Computed values

| compound | observed | functional | density of states within about 0.2 eV of the Fermi level [states/eV per atom] | mean Fermi velocity [10⁵ m/s] | spin polarisation near the Fermi level [%] | largest spin moment on one atom [μB] |
|---|---|---|---|---|---|---|
| L12 FeNi3 | ordered moment 2.97 μB (for Fe, neutron diffraction) | revPBE | 0.742 | 3.304 | -59.84 | 2.929 |